Computed values

Measurements on AlN (P63mc) find a volume of 10.43 Å³/atom (diffraction). Calculations on AlN (Fm-3m) with r²SCAN yield an atomic volume of 8.2 Å³ per atom. Measurements on unstrained InCuTe2 (I-42d) find a volume of 29.33 Å³/atom (diffraction). Calculations on InCuTe$_{2}$ (C2/m) (+1% isotropic strain within the (100) plane) with PBE yield an atomic volume of 25.5 Å³ per atom. Calculations on Mo$_{2}$W$_{2}$Nb (Fmmm) with PET-MAD-S 1.6 (machine-learned potential) yield an atomic volume of 16.3 Å³ per atom. Calculations on BiLi$_{3}$S$_{3}$ (R3c) (at p = 10 GPa) with PBEsol yield an atomic volume of 15.4 Å³ per atom. Experimentally, In2Te3 (F-43m) has a volume of 35.18 Å³/atom (diffraction). With r²SCAN+D3(BJ), we obtain for Bi2Te3-type In$_{2}$Te$_{3}$ (R-3m) an atomic volume of 30.9 Å³ per atom. With PBE, we obtain for NbTaHfC$_{3}$ (P3m1) (uniaxial [0001] strain of -1%) an atomic volume of 11.6 Å³ per atom. In experiments on Hg (P21/c), the volume is 45.13 Å³/atom (diffraction). Calculations on Hg (P6/mmm) with optB88-vdW yield an atomic volume of 29.4 Å³ per atom. With SevenNet-0 (machine-learned potential), we obtain for Sn$_{3}$Ge$_{3}$Si$_{4}$ (Imm2) (uniaxial [010] strain of +0.75%) an atomic volume of 25.4 Å³ per atom. Calculations on SrTiSn2Si2 (Amm2) with PBE yield an atomic volume of 23.3 Å³ per atom. When TiBaO3 (Pm-3m) is measured, the volume is 12.89 Å³/atom (diffraction). With PBE+U, we obtain for cubic TiBaO$_{3}$ (relaxed from Pm-3m) an atomic volume of 13.2 Å³ per atom. Calculations on TiMoB$_{2}$ (I4$_{1}$md) with PBE yield an atomic volume of 10.3 Å³ per atom. Calculations on ZrHfSnSrO$_{6}$ (R3m) with PBE yield an atomic volume of 14.7 Å³ per atom. With PET-OMat-S (machine-learned potential), we obtain for Al$_{5}$Ir (R-3c) an atomic volume of 15.2 Å³ per atom. Calculations on Re$_{2}$VAl (F-43m) (uniaxial [001] strain of +3%) with LDA yield an atomic volume of 13.8 Å³ per atom. In the lab, unstrained ZnS (P63mc) shows a volume of 19.81 Å³/atom (diffraction). Calculations on wurtzite ZnS (-1% isotropic strain within the (10-10) plane) with revPBE+D3 yield an atomic volume of 19.5 Å³ per atom. With SevenNet-l3i5 (machine-learned potential), we obtain for Sn$_{8}$AuNi (C222) (+1% isotropic strain within the (001) plane) an atomic volume of 25.0 Å³ per atom.